DFT results

Experiment gives O2Sn (P42/mnm) a Poisson's ratio of 0.29 (298 K) and a transverse speed of sound of 3.75 km/s (polycrystal, ultrasonic). Experiment gives O2Sn (rutile, P42/mnm) a longitudinal speed of sound of 6.91 km/s (polycrystal) and a Debye temperature of 554.8 K (298 K, from elastic constants, Hill average of measured single-crystal constants). When O₂Sn (space group P3₂21) is calculated with GGA-PBE, the elastic constant C33 is 43.79 GPa, the elastic constant C44 is 7.19 GPa, the Poisson's ratio (Hill average) is 0.315, the longitudinal speed of sound in a polycrystal is 2.317 km/s, the transverse speed of sound in a polycrystal is 1.205 km/s and the elastic Debye temperature is 152.2 K.

Measurements on ScAlO3 (perovskite, Pnma) find a longitudinal speed of sound of 10.08 km/s (isotropic aggregate) and a transverse speed of sound of 5.72 km/s (isotropic aggregate). We ran GGA-PBE on ScAlO3 (space group R32) and found that its elastic constant C33 is 310.4 GPa, its elastic constant C44 is 94.41 GPa, its Poisson's ratio (Hill average) is 0.284, its longitudinal speed of sound in a polycrystal is 9.269 km/s, its transverse speed of sound in a polycrystal is 5.094 km/s and its elastic Debye temperature is 776.8 K.

We ran GGA-PBEsol on Cd2MgSe3 (space group P3m1) and found that its elastic constant C33 is 78.77 GPa, its elastic constant C44 is 13.21 GPa, its Poisson's ratio (Hill average) is 0.364, its longitudinal speed of sound in a polycrystal is 3.808 km/s, its transverse speed of sound in a polycrystal is 1.762 km/s and its elastic Debye temperature is 195.7 K.

We ran GGA-PBE on Al₂AsP (space group P3m1) and found that its elastic constant C33 is 154.5 GPa, its elastic constant C44 is 34.44 GPa, its Poisson's ratio (Hill average) is 0.263, its Vickers hardness (empirical estimate) is 6.338 GPa, its longitudinal speed of sound in a polycrystal is 6.602 km/s and its transverse speed of sound in a polycrystal is 3.743 km/s.

We ran r²SCAN on GeO₄Sn (space group I4₁/a) and found that its elastic constant C33 is 208.7 GPa and its elastic constant C44 is 37.80 GPa.

When Br₂InK (space group P3̄m1) is calculated with GGA-PBE, the elastic constant C33 is 27.13 GPa and the elastic constant C44 is 8.26 GPa.

When SiSn (space group P3m1) is calculated with r²SCAN, the elastic constant C33 is 133.5 GPa, the elastic constant C44 is 36.93 GPa, the Poisson's ratio (Hill average) is 0.228, the Vickers hardness (empirical estimate) is 6.344 GPa, the longitudinal speed of sound in a polycrystal is 5.152 km/s and the transverse speed of sound in a polycrystal is 3.059 km/s.

When S₃W (space group P6/mmm) is calculated with GGA-PBE, the elastic constant C33 is 198.5 GPa, the elastic constant C44 is 18.05 GPa, the Poisson's ratio (Hill average) is 0.272, the longitudinal speed of sound in a polycrystal is 5.501 km/s, the transverse speed of sound in a polycrystal is 3.080 km/s and the elastic Debye temperature is 336.1 K.

We ran GGA-PBEsol on HfO₆PbSr₂ (space group P4/mmm) (at 6 GPa) and found that its elastic constant C33 is 354.5 GPa and its elastic constant C44 is 66.74 GPa.

When BiNaS₂ (space group R3̄m) (at 4.5 GPa) is calculated with GGA-PBEsol, the elastic constant C33 is 79.62 GPa and the elastic constant C44 is 41.74 GPa.

When AlIn₂Sb₃ (space group P3̄m1) is calculated with GGA-PBEsol, the elastic constant C33 is 67.19 GPa, the elastic constant C44 is 33.03 GPa, the Poisson's ratio (Hill average) is 0.402, the longitudinal speed of sound in a polycrystal is 3.382 km/s, the transverse speed of sound in a polycrystal is 1.367 km/s and the elastic Debye temperature is 155.6 K.

When BiN₂Th₂ (space group I4/mmm) is calculated with GGA-PBEsol, the elastic constant C33 is 94.19 GPa, the elastic constant C44 is 25.84 GPa, the Poisson's ratio (Hill average) is 0.269, the longitudinal speed of sound in a polycrystal is 3.546 km/s, the transverse speed of sound in a polycrystal is 1.992 km/s and the elastic Debye temperature is 233.6 K.

Experimentally, CdS (P63mc) has a C33 of 93.9 GPa (hexagonal (6mm), single crystal), a C44 of 14.89 GPa (quoted from Bolef et al.), a Poisson's ratio of 0.38 (hexagonal, 293 K, polycrystal average from single-crystal data), a longitudinal speed of sound of 4.5 km/s (300 K), a transverse speed of sound of 1800 m/s (hexagonal, class 6mm, piezoelectrically stiffened shear mode v4D) and a Debye temperature of 216 K (calorimetric, low-temperature limit, T = 0; Mn impurity present). We ran GGA-PBE on wurtzite CdS and found that its elastic constant C33 is 86.01 GPa, its elastic constant C44 is 14.92 GPa, its Poisson's ratio (Hill average) is 0.356, its longitudinal speed of sound in a polycrystal is 4.089 km/s, its transverse speed of sound in a polycrystal is 1.936 km/s and its elastic Debye temperature is 218.0 K.

As measured, GeO2 (P42/mnm) has a C33 of 599.4 GPa (rutile structure, 298 K), a C44 of 161.5 GPa (rutile structure, 298 K), a Poisson's ratio of 0.256 (rutile, 293 K, Hill average of single-crystal elastic constants, ultrasonic pulse), a longitudinal speed of sound of 8.56 km/s (rutile, 293 K, Hill average of single-crystal elastic constants, ultrasonic pulse), a transverse speed of sound of 4.902 km/s (rutile, 293 K, Hill average of single-crystal elastic constants, ultrasonic pulse) and a Debye temperature of 870 K (tetragonal). When argutite (GeO₂) is calculated with GGA-PBEsol, the elastic constant C33 is 554.6 GPa, the elastic constant C44 is 145.4 GPa, the Poisson's ratio (Hill average) is 0.266, the longitudinal speed of sound in a polycrystal is 8.296 km/s, the transverse speed of sound in a polycrystal is 4.683 km/s and the elastic Debye temperature is 732.6 K.

In experiments on AlN (P63mc), the C33 is 395 GPa (hexagonal, single crystal, 298 K) and the C44 is 125 GPa. When wurtzite AlN is calculated with BLYP, the elastic constant C33 is 368.6 GPa and the elastic constant C44 is 116.2 GPa.

Measurements on GaN (P63mc) find a C33 of 398 GPa (single crystal, 300 K), a C44 of 105 GPa (298 K), a Poisson's ratio of 0.23 (wurtzite), a microindentation hardness of 10.2 GPa (wurtzite), a longitudinal speed of sound of 8 km/s (wurtzite) and a transverse speed of sound of 4.444 km/s (single crystal, average of measured single-crystal elastic constants). We ran GGA-PBE on wurtzite GaN (space group P6₃mc) and found that its elastic constant C33 is 357.0 GPa, its elastic constant C44 is 89.13 GPa, its Poisson's ratio (Hill average) is 0.253, its Vickers hardness (empirical estimate) is 15.71 GPa, its longitudinal speed of sound in a polycrystal is 7.290 km/s and its transverse speed of sound in a polycrystal is 4.194 km/s.